DFT results

| formula | space group | system | expt. | theory | remark | result |
|---|---|---|---|---|---|---|
| In5NP3As | R3m | (11-20) surface, 8.1 Å film | - | TM | - | electron affinity 4.34 eV |
| Nb3VTe8 | R-3m | - | - | rVV10 | not the ground state | bulk modulus 33 GPa |
| TaCo | P6_3/mmc | neutral Co_{Ta} (16-fold site), 36-site supercell | - | r2SCAN | - | density of states N(E) averaged over approximately EF ± 0.4 eV 1.066 states/eV per atom |
| LaPdGeN | P4/nmm | (100) surface, 5.9 Å film | - | HSE06 | doubtful: it includes the strain energy of another functional's geometry | surface energy 1.11 J m-2 |
| FeSi-type RuSi | P2_13 | Fe_{Si}, sublattice concentration 1/16 | undoped RuSi (P213): band gap 0.26 eV (electrical transport) | HSEsol | - | theoretical width of the largest electronic gap close to EF 0.396 eV; theoretical highest occupied to lowest unoccupied eigenvalue gap 0.000 eV; net spin magnetization integrated over the cell 4 μB; largest local magnetic moment (spin contribution) 3.585 μB |
| Hf3MnN | Cmcm | - | - | PBEsol | - | formation enthalpy -0.84 eV per atom |
| ordered Hg0.6Zn0.4Te | C2 | - | - | HSE06 | - | formation enthalpy -0.41 eV per atom |
| SrPtZn | Pnma | Ga_{Pt}, sublattice concentration 1/8 | - | HSE06 | - | density of states N(E) averaged over approximately EF ± 0.4 eV 0.375 states/eV per atom |